DFT results

HSE06 hybrid DFT run on monoclinic zirconium trisulfide (P21/m, monoclinic), lattice fixed to that of TiS3 (remark: doubtful: the step to a band edge, which was taken from another method's bands, may not hold here) finished: computed energy band gap = 0.96 eV [measured: unstrained ZrS3 (P21/m): band gap = 2.0 eV (roughly, at an unstated temperature)]